Calculated properties

Crystal; Space group; Method; Result; observed
monoclinic LiMnAs; C2; r²SCAN; V/N 18.2 Å3/atom; LiMnAs (P4/nmm): volume 18.72 Å³/atom (diffraction)
rhombohedral Zr2C (dizirconium carbide); R-3m; rev-vdW-DF2; net spin moment 0.00 μB per atom; -
Bi4GeTe7; P-3m1; optB86b-vdW; V/N 33.3 Å3/atom; -
hexagonal BaBeTiO4; P63; HSE; calculated bandgap 5.89 eV; -
orthorhombic Sr(ClO4)2 (strontium perchlorate); Fddd; r²SCAN; "density 3.41 g/cm^3; decomposition energy ΔEd (compound minus competing phases) 97 meV per atom; cohesive energy (E_coh) 3.17 eV atom⁻¹"; Sr(ClO4)2 (phase not stated): density 3 g/cm³ (298 K)
corundum-type gallium oxide; -; HSE; calculated direct band gap 4.87 eV; smallest direct gap 5.32 eV (corundum)
VMn2Sb3; P6322; r²SCAN; "maximum on-site magnetic moment 3.95 μB; magnetization 0.88 T; modulus of the electron spin polarization P(EF) 36 %; energetic preference for ferromagnetism over the lowest-lying alternative ordering 23 meV per magnetic atom"; -
orthorhombic BaSnS3; C2221; r²SCAN+rVV10; enthalpy of formation -1.30 eV atom⁻¹; -